DFT results

| crystal | space group | system | experiment | functional | remark | result |
|---|---|---|---|---|---|---|
| hexagonal BiCoSbY6 | #174 | - | - | PET-OMat-S (machine-learned potential) | - | mean atomic volume 27.3 A^3/atom |
| orthorhombic Al2Cu9In | #71 | - | - | DFT (PBEsol) | - | ΔEf -0.11 eV per atom |
| orthorhombic NiPdPtSc | #47 | Au-on-Pd substitution (Au_Pd), 1 in 8 | - | DFT (PBEsol) | - | substitution energy 0.08 eV |
| monoclinic Cl2PtS2 | #12 | nanosheet, 1 layer | - | r2SCAN+D3(BJ) | - | ionization energy 7.07 eV |
| hexagonal CoIr5(10-10) | #189 | 16.1 Å film | - | r2SCAN meta-GGA | not the ground state; doubtful | work function φ 4.96 eV |
| monoclinic CoFe6MnNi2Pd2 | #6 | - | - | HSE06 hybrid DFT | - | total magnetic moment per atom 2.16 μB per atom |
| cubic Gd2O7Sn2 | #227 | C-on-O substitution (C_O) (next to 4 Gd), 1 in 28 | undoped Gd2O7Sn2 (Fd-3m): band gap = 4.9 eV (experimental value quoted from Pei et al.) | DFT (PBEsol) | - | computed largest gap near EF 1.411 eV; computed highest occupied to lowest unoccupied eigenvalue gap 0.000 eV |
| tetragonal Ge2MoSi2W(110) | #123 | 9.2 Å film | - | HSE06 hybrid DFT | - | computed band gap 0.00 eV |
| tetragonal AsMnO8Y2 | #119 | neutral O vacancy defect (Vac_O) (next to 1 Mn), 36-atom cell | - | r2SCAN+rVV10 | - | total spin magnetic moment of the cell 8 Bohr magnetons; maximum local spin moment 3.021 Bohr magnetons |
| wurtzite GaN | P63mc | Cl substituting for N, 5.56% Cl | - | DFT (PBEsol) | doubtful | total spin magnetic moment of the cell 0.216 Bohr magnetons; maximum local spin moment 0.007 Bohr magnetons |
| Ga3Pd | - | thin (100)-oriented layer, about 8 Å thick | - | SCAN+rVV10 | - | work function φ 4.18 eV |
| hexagonal ScSe | #194 | - | - | SCAN | - | N(E) within ~0.4 eV of EF 0.488 states/eV per atom |
| LaRuGe3 | I4mm | neutral La vacancy, 25-atom cell | - | PBEsol+DMFT | - | largest long-lived d-shell local moment in the paramagnetic state 0.080 Bohr magnetons; largest instantaneous d-shell moment m_inst 1.454 Bohr magnetons |
| trigonal Ba3O9Sc2Ta | #164 | neutral Sc-on-Ba antisite defect (Sc_Ba) (site 1 of 2), 30-atom cell, from the pure elements | - | r2SCAN meta-GGA | - | formation enthalpy -1.91 eV |
| triclinic Ca5Pd2 | #2 | Ta-on-Ca substitution (Ta_Ca) (4-fold site), 1 in 20 | - | optB88-vdW | - | N(E) within ~0.4 eV of EF 0.750 states/eV per atom |
| In4Se3S | Imm2 | Sb substituting for Se (site 1 of 3), 1 in 12 | - | HSE06+D3(BJ) | doubtful: the moment doesn't fit the electron count, so bands are partly filled on this k-mesh | computed largest gap near EF 0.598 eV; computed highest occupied to lowest unoccupied eigenvalue gap 0.000 eV; total spin magnetic moment of the cell 0.750 Bohr magnetons; maximum local spin moment 0.219 Bohr magnetons |
| Ag3PS4 | Pmn21 | - | band gap = 2.43 eV (powder, diffuse reflectance) | DD-r2SCANH | - | computed largest gap near EF 2.423 eV; computed highest occupied to lowest unoccupied eigenvalue gap 2.423 eV |
| Nb3Pd | - | thin (010)-oriented layer, about 9 Å thick ({110} on the underlying cubic axes), with Cr for the outermost Nb | - | HSE06 hybrid DFT | doubtful: the run may have ended in a false, metastable or unconverged electronic or spin state | N(E) within ~0.2 eV of EF 0.625 states/eV per atom; spin polarisation of the electronic states near the Fermi level 23.28 %; maximum local spin moment 3.865 Bohr magnetons |
| monoclinic Cd3Hg5Te8 | #8 | Bi-on-Te substitution (Bi_Te) (site 6 of 8), 1 in 16 | - | DFT-LDA | - | computed highest occupied to lowest unoccupied eigenvalue gap 0.000 eV |
| wurtzite CdTe | - | - | CdTe (P63mc): band gap = 1.47 eV (film, UV-Vis absorption) | HSE06@PBE | - | computed largest gap near EF 1.446 eV; computed highest occupied to lowest unoccupied eigenvalue gap 1.446 eV |
| tetragonal Co2InSc | #123 | neutral Sc-on-In antisite defect (Sc_In), 32-atom cell | - | BEEF-vdW | - | N(E) within ~0.4 eV of EF 0.563 states/eV per atom |
| tetragonal Al2TiV | #139 | neutral Al vacancy defect (Va_Al), 36-atom cell | - | HSE06 hybrid DFT | - | N(E) within ~0.4 eV of EF 0.498 states/eV per atom |
| rhombohedral C8Si5Ti3 | #160 | - | - | DFT (PBEsol) | - | ΔEf -0.15 eV per atom |
| Sr2Cu | I4/mmm | (100) surface, 9.5 Å film | - | DFT (PBEsol) | - | surface energy per unit area 0.67 J/m² |